Simulation summary

Formula	Space group	System	Theory	Remark	Result	measured
BiSb	R3m	(11-20) slab, 11.2 Å film	HSE06@PBE	doubtful: the step to a band edge, which was taken from another method's bands, may not hold here	calculated minimum direct energy gap 0.387 eV	-
Bi6Te6SeS2	-	2D form	PET-OMAD-S (machine-learned potential)	doubtful: the cell and its end members may not have kept one structure	mixing enthalpy ΔH_mix with respect to Bi2Te2Se and Bi2Te2S in the same 2D structure 2.002 meV per atom	-
Cd3F2Br4	I4/mmm	-	PBEsol	-	average electron effective mass 0.26 m_0	-
orthorhombic GeS	-	2D form, 1 layer	HSE06@PBE	-	calculated band gap E_g 2.40 eV	GeS (Pnma): band gap = 1.6 eV (nanostructure, 60 layers, absorption edge)
GeBi2Se4	R3m	-	rev-vdW-DF2	-	calculated largest energy gap near the Fermi level 0.306 eV; calculated energy of the lowest unoccupied state relative to the highest occupied state 0.306 eV	-
Cd3Hg3Se2STe3	Cm	-	r²SCAN+D4	-	heat of formation -0.39 eV/atom	-
Ti5V3Si8	Cmmm	Vac_Si× (next to 4 Si, 6 Ti and 2 V), 32-atom cell, from the pure elements	r2SCAN	-	E_f 1.91 eV	-
LiCoAs	P4/nmm	As_Co×, 24-atom cell	PBEsol	-	mean density of states in a window of roughly ±0.4 eV centred on E_F 0.585 states/eV per atom	-
Mg2Cd2ZnTe5	Cm	Zn_Cd× (site 1 of 2), 30-atom cell, from the pure elements	r2SCAN	-	E_f 0.07 eV	-
WSSe	-	2D form	PBEsol	-	lattice constant a 3.207 Å; z_max − z_min of the atomic positions 3.243 Å	-
Cd4Se3Te	Amm2	-	PBE	-	average volume per atom 31.4 Å³ per atom	-
BaMnGe	P4/nmm	(100) slab, 9.9 Å film	LDA	doubtful: this method may have relaxed the cell to another structure than the given one	surface energy per unit area 0.76 J/m²	-
rhombohedral graphite (C)	R-3m	-	rev-vdW-DF2	doubtful: the pseudopotential, basis or grid may have caused an error	unit cell dimension c 9.921 Å; crystal density 2.292 g/cc; mean layer spacing 3.307 Å	a = 2.46, c = 10.061 Å (rhombohedral graphite, hexagonal axes, X-ray diffraction); C (pyrolytic carbon): density = 2.21 g/cm³
W3S4Se2	Cm	-	PBE+D3(BJ)	-	lattice constant a 12.45 Å; b 3.199 Å; unit cell dimension c 9.625 Å; crystal density 8.503 g/cc; average nearest-neighbour interatomic distance 2.433 Å; interaxial angle β in the conventional cell 121.4 deg	-
VOCl	Pmmn	2D form, 2 layers	PBE+D3(BJ)	-	work function φ 5.18 eV	-
InGaO3	R-3	(0001) surface, 4.7 Å film	PBE	doubtful: it includes the strain energy of another functional's geometry	surface energy per unit area 1.19 J/m²	-